Calculated properties

When ordered PbSe0.5Te0.5 in R-3m is calculated with GGA-PBEsol, the mean atomic volume is 31.4 Å³/atom.

We ran GGA-PBEsol on InGaAs2 in P3m1 (at 6 GPa) and found that its mean atomic volume is 23.4 Å³/atom.

When CaSnO2S in P4/mmm (at 3 GPa) is calculated with GGA-PBE, the mean atomic volume is 16.9 Å³/atom.

When FeCo2MnNi4 in P-4m2 is calculated with GGA-PBEsol, the mean atomic volume is 10.7 Å³/atom.

We ran LDA on rocksalt yttrium monoselenide and found that its mean atomic volume is 22.4 Å³/atom. In the lab, it shows a volume of 23.76 Å³/atom (diffraction).

We ran PET-OMat-S (machine-learned potential) on TiAl2NbCo8 in P3m1 and found that its mean atomic volume is 12.1 Å³/atom.

When KI in Pm-3m is calculated with PET-OMAD-S+D3(BJ) (machine-learned potential), the mean atomic volume is 34.7 Å³/atom. As measured, KI (Fm-3m) has a volume of 43.78 Å³/atom (diffraction).

When Sn3SSe5 in P3m1 is calculated with PBE+D3(BJ), the mean atomic volume is 24.9 Å³/atom.

We ran MACE-MPA-0 (machine-learned potential) on Ta3SiGe4 in P-43m and found that its mean atomic volume is 23.6 Å³/atom.

When lithium tantalate in Pnma is calculated with GGA-PBEsol, the mean atomic volume is 10.2 Å³/atom. Experiment gives LiTaO3 (R3c) a volume of 10.56 Å³/atom (diffraction).

When ordered ZnSe0.4Te0.6 in R3m ((10-10)-plane biaxial strain: -1%) is calculated with Stillinger-Weber (force field), the mean atomic volume is 25.8 Å³/atom.

When CoZnTe2 in R3m (-3% [1-100] uniaxial strain) is calculated with GGA-PBEsol, the mean atomic volume is 24.8 Å³/atom.

When In4GaAlP6 in Cm (+1.5% [100] uniaxial strain) is calculated with GGA-PBEsol, the mean atomic volume is 23.6 Å³/atom.

When Co2NiSn6 in P-3m1 is calculated with vdW-DF-cx, the mean atomic volume is 19.9 Å³/atom.

We ran LDA on cubic vanadium monocarbide and found that its mean atomic volume is 8.6 Å³/atom. When it is measured, the volume is 9.14 Å³/atom (diffraction).

We ran GGA-PBE on MnRuCo2Pb2 in P-3m1 and found that its mean atomic volume is 15.9 Å³/atom.

We ran r2SCAN+rVV10 on Y6AlN7 in C2/m and found that its mean atomic volume is 13.8 Å³/atom.

We ran GGA-PBEsol on BaPbHf2O6 in Pmm2 and found that its mean atomic volume is 14.3 Å³/atom.

When ordered Ta0.5Nb0.5MoCo6 in P-6m2 is calculated with GGA-PBE, the mean atomic volume is 11.7 Å³/atom.

When ordered Ga0.4Al0.6P0.4As0.6 in Imm2 ((100)-plane biaxial strain: -3%) is calculated with GGA-PBE, the mean atomic volume is 21.5 Å³/atom.

When Pb3SiC2 in P3m1 (at 3 GPa) is calculated with AM05, the mean atomic volume is 19.5 Å³/atom.

When Rb4Pd3Ni3S8 in C2 ((001)-plane biaxial strain: -1%) is calculated with r2SCAN+rVV10, the mean atomic volume is 22.6 Å³/atom.

When HfSnS2Se2 in P3m1 ((0001)-plane biaxial strain: -2.4%) is calculated with PBE+D3(BJ), the mean atomic volume is 22.7 Å³/atom.

When cubic rubidium selenide is calculated with WC, the mean atomic volume is 40.8 Å³/atom. In the lab, it shows a volume of 42.97 Å³/atom (diffraction).

When B2 ruthenium monosilicide is calculated with PW91, the mean atomic volume is 12.8 Å³/atom.

We ran GFN1-xTB (tight binding) on SnSi5Ge6 in Pmm2 and found that its mean atomic volume is 23.8 Å³/atom.

When ordered Sn0.0625Ge0.0625Si0.875 in P-4m2 is calculated with GGA-PBEsol, the mean atomic volume is 21.0 Å³/atom.

When B2 CoFe in Pm-3m (at 12 GPa) is calculated with GGA-PBE, the mean atomic volume is 11.0 Å³/atom. Measurements on CoFe (Pm-3m) at ambient pressure find a volume of 11.66 Å³/atom (diffraction).

We ran LDA on ordered GeSe0.25Te0.75 in C2/m and found that its mean atomic volume is 24.6 Å³/atom.

When ordered MgS0.5Se0.5 in P3m1 is calculated with LDA, the mean atomic volume is 24.1 Å³/atom.

We ran PBE+D3(BJ) on PbSnBi2 in R3m and found that its mean atomic volume is 33.1 Å³/atom.

We ran GFN1-xTB (tight binding) on ordered GaSb0.25As0.75 in P3m1 and found that its mean atomic volume is 25.3 Å³/atom.